First-principles data

crystal	symmetry	case	experiment	theory	remark	result
orthorhombic Cs2CdP2O7	Pnma, orthorhombic	-	-	r²SCAN	-	electron polaron coupling constant α 4.17; binding energy of the electron polaron 141 meV; electron polaron effective mass 1.4 m_e; effective LO phonon energy ħω_LO 32 meV
ABW-type CsAlSiO4	-	-	-	r²SCAN	-	largest phonon frequency in the Brillouin zone 1163 cm-1; highest LO phonon frequency at Γ 1163 cm-1; DOS-weighted average phonon frequency ωav 445 cm-1; Debye temperature θD from the average phonon frequency 854 K; maximum phonon gap width Δω_max 209 cm-1; ZPE 82.8 meV/atom
Pt(NO3)2	P21/c	-	-	r2SCAN+rVV10	-	average phonon frequency of the Pt atoms 148 cm-1; average phonon frequency of the N atoms 916 cm-1; average phonon frequency of the O atoms 530 cm-1
monoclinic Gd5O4(SeO3)2Br3	C2/m, monoclinic	-	-	r²SCAN	-	largest phonon frequency in the Brillouin zone 917 cm-1; highest LO phonon frequency at Γ 917 cm-1; DOS-weighted average phonon frequency ωav 280 cm-1; Debye temperature θD from the average phonon frequency 537 K; maximum phonon gap width Δω_max 141 cm-1; ZPE 52.0 meV/atom
HoPdZn	P-62m	-	-	r²SCAN	-	relative change in cell parameter a (%) for a relative volume change of 1% 0.30; % change in c per 1% change in cell volume 0.40
trigonal ZrSeS	P3m1, trigonal	absolute temperature 600 K	-	r2SCAN+rVV10	-	lattice thermal conductivity along the a axis within a single 100 nm grain 4.1 W/mK; intragrain lattice thermal conductivity along b for a grain size of 100 nm 4.1 W/mK; lattice contribution to the thermal conductivity along c within one grain of size 100 nm 0.76 W/mK
monoclinic Ag2In2SiS6	Cc, monoclinic	-	-	r²SCAN	-	mean on-site force constant Φii of Ag 37 N/m; mean on-site force constant Φii of In 150 N/m; mean on-site force constant Φii of Si 316 N/m; mean on-site force constant Φii of S 143 N/m
cubic Er2MgSe4	Fd-3m, cubic	-	-	r2SCAN+rVV10	-	NN Mg–Se separation 2.58 Å; NN Er–Se separation 2.82 Å
tetragonal Cu2BeSiS4	I-42m, tetragonal	-	-	r²SCAN	-	largest electro-optic tensor element rij 0.55 pm/V; largest EO figure of merit n³r 8.80 pm/V; maximum electro-optic figure of merit n³r/ε (ε along the field) 1.06 pm/V
larnite (Ca2SiO4)	-	-	bulk modulus 103 GPa (powder)	r²SCAN	-	pressure derivative of the highest mode frequency 5.0 cm-1/GPa; Grüneisen parameter of the highest-frequency mode 0.55; minimum phonon Gruneisen parameter with a low-frequency cutoff of 50 cm-1 0.28; incompressibility 109 GPa
trigonal InGaVF6	P312, trigonal	-	-	r2SCAN+U and HSE06	signs depend on the cell's orientation	piezoelectric modulus d14 -2.5 pC/N; piezoelectric modulus d22 -1.4 pC/N
monoclinic La4FeOS6	Cm, monoclinic	absolute temperature 600 K	-	r²SCAN	-	lattice thermal conductivity along the a axis within a single 100 nm grain 0.48 W/mK; intragrain lattice thermal conductivity along b for a grain size of 100 nm 0.50 W/mK; lattice contribution to the thermal conductivity along c within one grain of size 100 nm 0.52 W/mK
tetragonal ThAl4C4	I4/m, tetragonal	n-type carriers	-	HSE06 with spin–orbit coupling	-	S at carrier concentration 1e+18 cm⁻³ and T = 300 K -522 uV/K; S at carrier concentration 1e+19 cm⁻³ and T = 300 K -328 uV/K; S at carrier concentration 1e+20 cm⁻³ and T = 300 K -148 uV/K; S at carrier concentration 1e+21 cm⁻³ and T = 300 K -25 uV/K
monoclinic Ba2Pr2Co4O11	P2/m, monoclinic	-	-	r2SCAN+U	-	atomic volume 12.6 A^3/atom
monoclinic Mg3PtO2(BO3)2	C2/m, monoclinic	-	-	r²SCAN	-	single-axis rms displacement u_rms (Mg, 0 K) 0.050 Å; single-axis rms displacement u_rms (Pt, 0 K) 0.024 Å; single-axis rms displacement u_rms (B, 0 K) 0.050 Å; single-axis rms displacement u_rms (O, 0 K) 0.052 Å
CsNaSe	P4/nmm	holes	-	r2SCAN with spin–orbit coupling	-	S at carrier concentration 1e+18 cm⁻³ and T = 300 K 521 uV/K; S at carrier concentration 1e+19 cm⁻³ and T = 300 K 325 uV/K; S at carrier concentration 1e+20 cm⁻³ and T = 300 K 144 uV/K; S at carrier concentration 1e+21 cm⁻³ and T = 300 K 50 uV/K
hexagonal Na3Ca3AlSb4	P6_3mc, hexagonal	-	-	r2SCAN+rVV10	-	rms thermal displacement of Sb atoms parallel to c at 298 K 0.121 Å; rms displacement of Sb perpendicular to c at 298 K 0.109 Å
orthorhombic Cs2Pt3Se4	Fmmm, orthorhombic	-	-	r2SCAN+rVV10	-	E_f -0.81 eV per atom
zinc-blende MgSe	-	n-type carriers	-	r2SCAN with spin–orbit coupling	-	peak relaxation-time-normalized power factor at 300 K 2.0 ×10¹⁰ W/(m K² s); peak relaxation-time-normalized power factor at 600 K 10 ×10¹⁰ W/(m K² s); peak relaxation-time-normalized power factor at 900 K 24 ×10¹⁰ W/(m K² s)
monoclinic TlBa2(OH)7	C2/c, monoclinic	-	-	r²SCAN	-	NN O–H separation 0.96 Å; NN Tl–O separation 2.18 Å; NN Ba–O separation 2.66 Å
cubic CoScTe	F-43m, cubic	absolute temperature 600 K	-	r²SCAN	-	cubic anharmonic force as a percentage of the harmonic force at classical thermal displacements 20; 4ph percentage of the scattering rate of heat-carrying modes 9; coherence contribution to lattice thermal conductivity in percent 1
monoclinic La2ScAlS6	P2_1/c, monoclinic	-	-	HSE06	-	high-frequency dielectric constant ε∞ 6.63; refr. index 2.57; Δn 0.037; reflectance in the transparent region below the gap 0.194; electronic part of the polarisability (αel) 33.9 Å³ per formula unit
monoclinic TmMoO4Cl	C2/m, monoclinic	-	-	r²SCAN	-	vibrational free energy F_vib at T = 50 K 62 meV/atom; vibrational free energy F_vib at T = 100 K 59 meV/atom; vibrational free energy F_vib at T = 200 K 46 meV/atom; vibrational free energy F_vib at T = 298 K 24 meV/atom; vibrational free energy F_vib at T = 600 K -79 meV/atom; vibrational free energy F_vib at T = 1000 K -271 meV/atom
monoclinic Lu2Si2O7	P2_1/c, monoclinic	-	-	r²SCAN	-	E_f -3.48 eV per atom